DFT (r2SCAN) predicts that Cd7Sn3 [C2/m] has a V/N of 23.7 A^3/atom.

DFT (r2SCAN) predicts that Sc2AlN3 [No. 47] has a V/N of 10.5 A^3/atom.

SOGGA predicts that Sr2HgP2 [I4/mmm] has a V/N of 29.8 A^3/atom.

r2SCAN+D3(BJ) predicts that Sr2TeBr2 [No. 166] (uniaxially strained by +2.25% along [0001]) has a V/N of 37.5 A^3/atom.

MEAM (force field) predicts that rock-salt TiN [Fm-3m] has a V/N of 9.5 A^3/atom. In experiments on it, the volume is 9.49 Å³/atom (diffraction).

DFT (r2SCAN) gives LuZrTaO6 [No. 102] a V/N of 12.8 A^3/atom.

hybrid DFT (HSE06) predicts that Ga3BP4 [P-4m2] (+0.75% biaxial strain in the (001) plane) has a V/N of 18.1 A^3/atom.

r2SCAN+rVV10 gives MoAl2 [No. 59] a V/N of 15.2 A^3/atom.

hybrid DFT (HSE06) gives La2InFeO6 [No. 148] (remark: not the ground state) a V/N of 13.1 A^3/atom.

DFT-PBEsol gives IrPd2NiGe2 [No. 115] a V/N of 14.3 A^3/atom.

r2SCAN+SOC predicts that rutile-type ruthenium dioxide (uniaxially strained by +1% along [100]) has a V/N of 10.4 A^3/atom. Experimentally, unstrained RuO2 (P42/mnm) has a volume of 10.46 Å³/atom (diffraction).

DFT (LDA) gives TaSe2 [R-3m] a V/N of 21.2 A^3/atom. Experimentally, TaSe2 (P63/mmc) has a volume of 21.75 Å³/atom (diffraction).

SCAN+rVV10 gives GaAl2N3 [No. 186] (under biaxial strain of -1% in the (0001) plane) a V/N of 10.5 A^3/atom.

DFT (r2SCAN) predicts that ZrNbMo [I4mm] has a V/N of 18.6 A^3/atom.

rev-vdW-DF2 predicts that NbWSSe3 [No. 156] has a V/N of 20.8 A^3/atom.

hybrid DFT (HSE06) predicts that Mo3TiC2Ge2 [P3m1] has a V/N of 13.0 A^3/atom.